Calculations on HgWO₄ in C2/c with r2SCAN+rVV10 yield a mean atomic volume of 13.3 Å³ per atom. Experiment gives it a volume of 13.47 Å³/atom (295 K, diffraction). With hybrid DFT (HSE06), we obtain for Ba₃PbNd₈Pd₄O₂₀ in Pnc2 a mean atomic volume of 15.0 Å³ per atom. With DFT (r2SCAN), we obtain for CaTmBC2 in I4mm a mean atomic volume of 14.4 Å³ per atom. With HSE06+D3, we obtain for BiCl₃ in P3̄ a mean atomic volume of 26.2 Å³ per atom. When BiCl3 (Pna21) is measured, the volume is 27.58 Å³/atom (diffraction).